Sn<sub>6</sub>H<sub>18</sub>F<sub>2</sub>N<sub>2</sub>Pd [#12], at 6 GPa by MN15 -> calculated bandgap 4.25 eV
Ga<sub>2</sub>IrHf<sub>5</sub> [#139] by vdW-DF-C09 -> calculated bandgap 0.00 eV
PtAs [P63/mmc] by HISS+SOC -> calculated bandgap 0.00 eV
MoCa<sub>2</sub>SeO<sub>8</sub> [#82], under +3.6% shear between [110] and [001] by HSE06 -> calculated bandgap 5.53 eV
GaBa<sub>2</sub>O<sub>4</sub> [#139] by LDA -> calculated bandgap 0.00 eV
C<sub>18</sub>H<sub>12</sub>CuS<sub>12</sub> [#2] by r2SCAN+rVV10 -> calculated bandgap 0.00 eV
Ni<sub>6</sub>Co<sub>2</sub>FeMn<sub>3</sub> [#25], under biaxial strain of +2% in the (001) plane by HISS -> calculated bandgap 0.00 eV
Al<sub>2</sub>HgNi<sub>3</sub> [#123] by HSE12 -> calculated bandgap 0.00 eV
B6NP4As [P3m1] by HSE06 -> calculated bandgap 1.08 eV
NbSe<sub>2</sub>Cl<sub>2</sub>, freestanding sheet, +1% in-plane uniaxial strain perpendicular to the shortest lattice vector by HSE06 -> calculated bandgap 2.13 eV
AuCs [#221], at 8 GPa by GW (G0W0 from PBE) -> calculated bandgap 1.09 eV; vs experiment: AuCs (Pm-3m) at ambient pressure: optical gap 2.6 eV (optical absorption)
Sn<sub>2</sub>PbS<sub>3</sub> [#164], -0.75% [1-100] uniaxial strain by optPBE-vdW -> calculated bandgap 0.00 eV